{"formula": "rhombohedral InGaCuO4", "sg": "R3m", "xc": "CHGNet 0.3.0 (machine-learned potential)", "remark": "without LO-TO splitting", "maximum zone-center phonon frequency (no LO-TO splitting) [cm^-1]": 538}
{"formula": "rhombohedral Al2NP", "sg": "R3m", "case": "+0.5% axial strain in the [1-100] direction", "xc": "DFT-LDA", "remark": "without LO-TO splitting", "maximum zone-center phonon frequency (no LO-TO splitting) [cm^-1]": 650}
{"formula": "B8 AlP", "xc": "PET-OMat-S (machine-learned potential)", "remark": "without LO-TO splitting", "maximum zone-center phonon frequency (no LO-TO splitting) [cm^-1]": 396}
{"formula": "CoNiSi4", "sg": "P4/mmm", "case": "+2% biaxial strain in the (001) plane", "xc": "GFN1-xTB (tight binding)", "remark": "without LO-TO splitting", "maximum zone-center phonon frequency (no LO-TO splitting) [cm^-1]": 340}
{"formula": "Be2AsI", "sg": "P3m1", "xc": "PET-OMat-S+D3(BJ) (machine-learned potential)", "remark": "without LO-TO splitting", "maximum zone-center phonon frequency (no LO-TO splitting) [cm^-1]": 613}
{"formula": "SiGe", "sg": "P3m1", "xc": "rVV10", "remark": "without LO-TO splitting", "maximum zone-center phonon frequency (no LO-TO splitting) [cm^-1]": 459, "measured": "Si0.5Ge0.5 (diamond-type random alloy, Fd-3m): highest zone-centre phonon 490 cm⁻¹ (film, 300 K, Raman scattering)"}
{"formula": "cubic SnSiO4", "sg": "F-43m", "case": "at p = 1.5 GPa", "xc": "DFT (PBEsol)", "remark": "without LO-TO splitting", "maximum zone-center phonon frequency (no LO-TO splitting) [cm^-1]": 1102}
{"formula": "trigonal CoBr2", "sg": "P-3m1", "xc": "r2SCAN+rVV10", "remark": "without LO-TO splitting", "maximum zone-center phonon frequency (no LO-TO splitting) [cm^-1]": 196}
{"formula": "CuAu-ordered AgInSe2", "sg": "P-4m2", "xc": "r2SCAN meta-GGA", "remark": "without LO-TO splitting", "maximum zone-center phonon frequency (no LO-TO splitting) [cm^-1]": 210, "measured": "AgInSe2 (I-42d): highest zone-centre phonon 219 cm⁻¹ (single crystal, polarised far-infrared reflectivity at room temperature)"}
{"formula": "CuAu-ordered Ga2PAs", "sg": "P-4m2", "xc": "DFT (PBEsol)", "remark": "without LO-TO splitting", "maximum zone-center phonon frequency (no LO-TO splitting) [cm^-1]": 347}
{"formula": "tetragonal InGaN2", "sg": "P-4m2", "xc": "PET-OMAD-S (machine-learned potential)", "remark": "without LO-TO splitting", "maximum zone-center phonon frequency (no LO-TO splitting) [cm^-1]": 607}
{"formula": "monoclinic PdNi7Si8", "sg": "Cm", "xc": "MACE-MPA-0 (machine-learned potential)", "remark": "without LO-TO splitting", "maximum zone-center phonon frequency (no LO-TO splitting) [cm^-1]": 370}
{"formula": "tetragonal K4NaCl5", "sg": "I4/m", "case": "at p = 4 GPa", "xc": "DFT (PBE)", "remark": "without LO-TO splitting", "maximum zone-center phonon frequency (no LO-TO splitting) [cm^-1]": 214}
{"formula": "rhombohedral CdMnTi2O6", "sg": "R3", "xc": "SevenNet-0 (machine-learned potential)", "remark": "without LO-TO splitting", "maximum zone-center phonon frequency (no LO-TO splitting) [cm^-1]": 645}
{"formula": "tetragonal Pd3Cu", "sg": "I4/mmm", "xc": "EAM (force field)", "remark": "without LO-TO splitting", "maximum zone-center phonon frequency (no LO-TO splitting) [cm^-1]": 224}
{"formula": "monoclinic Hf2ZrTiS8", "sg": "P2/m", "case": "+3% axial strain in the [010] direction", "xc": "PET-OMat-S+D3(BJ) (machine-learned potential)", "remark": "without LO-TO splitting", "maximum zone-center phonon frequency (no LO-TO splitting) [cm^-1]": 342}